First-principles data

LiNa₃S₄ in P6̄m2, No. 187 | vdW-DF | calculated minimum direct band gap 1.337 eV
thortveitite-type zinc pyrovanadate | HSE06 | calculated minimum direct band gap 3.636 eV
chalcopyrite LiInTe2 in I-42d, (110) surface, 9.2 Å film | LDA | calculated minimum direct band gap 1.559 eV [lab value: bulk LiInTe2 (tetragonal, I-42d): band gap = 1.5 eV (direct)]
Ge3SSeTe in P3m1, (11-20) surface, 5.9 Å film | LDA | calculated minimum direct band gap 0.557 eV
CdMgCl₄ in C2/m, No. 12, two-dimensional structure, 1 layer thick | HSE06@PBE | calculated minimum direct band gap 5.612 eV
2H-LiNbS2 in P63/mmc, (10-10) surface, 5.8 Å film | HSE06@PBE (remark: doubtful: the step to a band edge, which was taken from another method's bands, may not hold here) | calculated minimum direct band gap 0.762 eV
Al₂NP in R3m, No. 160, (112̄0) slab, 6.9 Å thick layer | PBE+D3(BJ) | calculated minimum direct band gap 1.390 eV
SnSSe in P6₃mc, No. 186, two-dimensional structure, number of layers: 4 | PBE+D3(BJ) | calculated minimum direct band gap 0.824 eV
Ga3AlN4 in P3m1, (11-20) surface, 4.8 Å film | HSE06@PBE | calculated minimum direct band gap 2.523 eV [lab value: Ga3AlN4 (alloy, P63mc): band gap = 3.95 eV (film, 106 nm, 300 K, spectroscopic ellipsometry)]
ZnHg₂TeS₂ in Imm2, No. 44, (100) slab, 6.4 Å thick layer | r²SCAN | calculated minimum direct band gap 1.508 eV
wurtzite zinc telluride, (112̄0) slab, 6.5 Å thick layer | HSE06@PBE | calculated minimum direct band gap 2.923 eV [lab value: ZnTe (P63mc): optical gap = 3.13 eV (nanostructure, 1.5 nm, (11-20) face, UV-Vis absorption)]
HfSnO4 in Cmmm, (100) surface, 13.6 Å film | PBEsol | calculated minimum direct band gap 1.587 eV
Bi₃SbTe₆ in Cm, No. 8, two-dimensional structure, 1 layer thick | HSE06 | calculated minimum direct band gap 1.547 eV
chalcopyrite AgGaS2 in I-42d | LDA | calculated minimum direct band gap 0.847 eV [lab value: band gap = 2.62 eV (298 K)]
LaSO in Cmce, No. 64 | PBE0@PBE | calculated minimum direct band gap 3.994 eV
SnGeSi in Cm, (010) surface, 4.2 Å film, hydrogen-capped | HSE06 | calculated minimum direct band gap 2.680 eV
wurtzite cadmium sulphide | HSE06 | calculated minimum direct band gap 2.297 eV [lab value: band gap = 2.45 eV (wurtzite, direct)]
In₂TeSe in R3m, No. 160, two-dimensional structure, number of layers: 3 | HSE06@PBE | calculated minimum direct band gap 1.100 eV
Au₂RbK in Fm3̄m, No. 225, (110) slab, 14.5 Å thick layer | PBE+D3 (remark: doubtful: the gap is so narrow that the bands may be crossed or inverted) | calculated minimum direct band gap 0.173 eV
SnGeS₂ in Pmc2₁, No. 26, two-dimensional structure, number of layers: 2 | rev-vdW-DF2 | calculated minimum direct band gap 1.293 eV
Au₂RbCsSe₂, slab model of the (010) surface, approximately 11 Å thick, indexed in the ordered unit cell, with Na on the outermost Rb sites | HSE06@PBE | calculated minimum direct band gap 2.286 eV
MoWO₆ in Pm, No. 6 | r2SCAN+rVV10 | calculated minimum direct band gap 2.636 eV
wurtzite germanium carbide in P6₃mc, No. 186, (101̄0) slab, 16.9 Å thick hydrogen-passivated film | HSE06@PBE | calculated minimum direct band gap 3.350 eV
InAl2N3 in P3m1, (11-20) surface, 9.8 Å film | HSE06@PBE | calculated minimum direct band gap 2.157 eV
SnS2 in Pa-3, (110) surface, 6.8 Å film | HSE06 | calculated minimum direct band gap 1.176 eV [lab value: bulk SnS2 (CdI2 type (C6), P-3m1): smallest direct gap = 2.88 eV (direct transition, optical absorption)]
Zn₂HgTe₃ in P3m1, No. 156, (112̄0) slab, 6.6 Å thick layer | PBEsol | calculated minimum direct band gap 1.356 eV
wurtzite aluminum nitride in P6₃mc, No. 186, (101̄0) slab, 5.4 Å thick layer | HSE06 | calculated minimum direct band gap 3.807 eV [lab value: bulk AlN (adamantine, P63mc): band gap = 6.2 eV (300 K)]
InAlO₃ in R3c, No. 161, (112̄0) slab, 5.2 Å thick layer | r²SCAN | calculated minimum direct band gap 2.133 eV
phenacite-type germanium nitride, (0001) slab, 4.6 Å thick layer | HSE06@PBE | calculated minimum direct band gap 1.598 eV
Zn₂CdS₃ in I4̄m2, No. 119, (100) slab, 3.9 Å thick layer | HSE06@PBE | calculated minimum direct band gap 3.376 eV
BiSeCl in Pnma | HSE06@PBE | calculated minimum direct band gap 2.326 eV
InSb, (110) film, about 12 Å thick | r²SCAN | calculated minimum direct band gap 0.940 eV